Simulation summary

sodium metagermanate (space group Cmc2_1, no. 36) by WC => mean electron effective mass 0.42 electron masses
epsilon-oxovanadium(V) phosphate (space group Cc, no. 9) by PBEsol => volume 11.7 Å³ per atom [measured: VPO5 (Pnma): volume 11.87 Å³/atom (diffraction)]
SiO2 (space group P6522), -0.75% uniaxial strain along [0001] by PBEsol => lattice constant a 7.352 Å, lattice constant c 6.995 Å, density 1.829 g/cm³, mean distance to the nearest neighbour 1.610 Å, shortest distance from O to its first shell of neighbours 1.610 Å, longest distance from O to its first shell of neighbours 1.611 Å [measured: unstrained SiO2 (hexagonal): density 2650 kg/m³ (298 K)]
lanthanum iridium germanide LaIrGe3 (space group I4mm, no. 107) by WC => density of states within about 0.2 eV of the Fermi level 0.313 states/eV per atom
h-ScN (space group P63/mmc) by PET-OMAD-S (machine-learned potential) (remark: without LO-TO splitting) => highest zone-center phonon frequency 508 cm⁻¹ [measured: ScN (Fm-3m): highest zone-centre phonon 340.7 cm⁻¹ (film, spectroscopic ellipsometry)]
zinc metasilicate (space group C2/m, no. 12), [010] axis strained uniaxially by +1% by r²SCAN (remark: without LO-TO splitting) => highest zone-center phonon frequency 927 cm⁻¹
ReSSe (space group P-3m1, no. 164) by vdW-DF-cx => volume 18.2 Å³ per atom
PbTiCSn (space group P3m1, no. 156) by PBE => density of states within about 0.4 eV of the Fermi level 0.495 states/eV per atom